Calculated properties

TiMoTaC3 (P3m1, no. 156), at a pressure of 12 GPa
functional: LDA
calculated bandgap: 0.00 eV

AgNaIn2Se4 (I-42m, no. 121)
functional: OFR2
calculated bandgap: 0.60 eV

GeAsSe (Pnna, no. 52), +2.25% (001) biaxial strain
functional: HSE06+D3(BJ)
calculated bandgap: 2.05 eV

Sr3IrO6 (Fm-3m, no. 225), constrained to the Ba3IrO6 lattice
functional: TPSS
remark: doubtful: the gap is so narrow that the bands may be crossed or inverted
calculated bandgap: 0.02 eV

Sn2S3Te (P3m1)
functional: r2SCAN+rVV10
calculated bandgap: 0.00 eV

ReO3 (P6/mmm, no. 191), constrained to the WO3 lattice
functional: HSE06
calculated bandgap: 0.00 eV
measured: unstrained ReO3 (Pm-3m): band gap = 0 eV (a metal, no gap)

BaSrHfS4 (Cmmm), +1% biaxial strain in the (001) plane
functional: HSE06
calculated bandgap: 1.56 eV

TlTaO4 (P2/c, no. 13)
functional: HSEsol
calculated bandgap: 3.55 eV

ScTaCo4Ga2 (P-6m2, no. 187)
functional: N12
calculated bandgap: 0.00 eV

W3GaC2 (P63/mmc, no. 194)
functional: mTASK
calculated bandgap: 0.00 eV

Mn2NiMoO6 (R3, no. 146)
functional: PBEsol+SOC
remark: doubtful
calculated bandgap: 0.00 eV

HfZr2STe5 (Cm, no. 8), +1% (001) biaxial strain
functional: HSE06+D3(BJ)
calculated bandgap: 0.00 eV